Crystal; Space group; Case; Functional; Remark; Result; experiment
delta-GaSe; P63mc, No. 186; 2D form, 2 layers; PBE+D3(BJ); -; calculated band gap 1.50 eV; GaSe (P63mc): band gap 2.3 eV (film, 3 layers, 77 K, scanning tunnelling spectroscopy)
rhombohedral N8Si3Zr3; R3, No. 146; S replacing N (S_N) (next to 3 Zr), 6.25% S; PBEsol0; -; "calculated largest energy gap near the Fermi level 2.652 eV; calculated ε(lowest unoccupied) − ε(highest occupied) 0.000 eV; net spin magnetisation per cell 1 μ_B; highest spin magnetic moment among all atomic sites 0.155 μ_B"; -
rhombohedral Ge2STe; R3m, No. 160; (11-20) surface, 4.0 Å film; GGA-PBEsol; -; calculated band gap 0.93 eV; -
tetragonal AsNb; I41md, No. 109; (100) surface, 3.4 Å film; AM05; -; vacuum work function 4.79 eV; -
rhombohedral Al2AsGa2Sb3; R3m, No. 160; -; r²SCAN; -; "unit cell dimension a 4.265 Å; unit-cell parameter c 41.86 Å; calculated density 4.786 g/cm³; average nearest-neighbor distance ⟨dNN⟩ 2.582 Å; average nearest-neighbor distance around Al (CN = 4) 2.617 Å"; -
L12 AgPt3; Pm-3m; -; r²SCAN; -; volume 15.6 A^3/atom; volume 14.83 Å³/atom (diffraction)
CoTiO3; R-3; (0001) surface, 9.3 Å film; rigid-ion Morse (force field); -; surface energy per unit area 0.98 J/m2; -
BrNZr; -; 2D form; DFT-LDA; -; VBM depth below vacuum 6.57 eV; -
trigonal AlIn5N6; P3m1, No. 156; -; B3LYP; -; "calculated largest energy gap near the Fermi level 1.535 eV; calculated ε(lowest unoccupied) − ε(highest occupied) 1.535 eV"; -
monoclinic Al6As3P2Sb; Cm, No. 8; -; r²SCAN; doubtful; harmonic mean of the directional hole effective masses 0.307 m₀; -
orthorhombic HfO8TiZr2; Cmmm, No. 65; P replacing O (P_O) (next to 1 Hf and 2 Zr), 1 in 16; r²SCANh; -; "calculated largest energy gap near the Fermi level 1.551 eV; calculated ε(lowest unoccupied) − ε(highest occupied) 1.551 eV; net spin magnetisation per cell 1 μ_B; highest spin magnetic moment among all atomic sites 0.347 μ_B"; -
trigonal InP6Sc2Y3; P3m1, No. 156; neutral P-on-Y antisite (P_Y) (site 3 of 3), 48-atom cell; GGA-PBEsol; -; density of states within about 0.4 eV of the Fermi energy 0.213 states/eV per atom; -
cubic BaO6SrTi2; Fm-3m, No. 225; -; GGA-PBEsol; doubtful; harmonic mean of the directional hole effective masses 1.109 m₀; -
HfZrCN; Pmn21; (100) surface, 8.1 Å film; r²SCAN+D3(BJ); doubtful: it includes the strain energy of another functional's geometry; surface energy per unit area 3.24 J/m2; -
MgCdHgZnTe4; I-4; -; DFT-LDA; -; "unit cell dimension a 6.306 Å; unit-cell parameter c 12.64 Å"; -
Fe2CoPd; P4/mmm; (110) surface, 7.8 Å film; DFT-LDA; -; "density of states within about 0.2 eV of the Fermi energy 0.905 states/eV per atom; spin polarization around the Fermi energy -62.52 %; highest spin magnetic moment among all atomic sites 3.006 μ_B"; -